Calculated properties

formula & space group & theory & atomic volume [Å³ per atom] & observed \\
\hline
Sr2PbSnO & P4/mmm & PBEsol & 25.6 & - \\
PtNi3 & R-3m & PET-OMat-S (machine-learned potential) & 12.3 & - \\
Mo3WS8 & Imm2 & rVV10 & 18.6 & - \\
NbPt2 & Fmmm & r2SCAN & 16.2 & NbPt2 (Immm): volume = 15.60 Å³/atom (diffraction) \\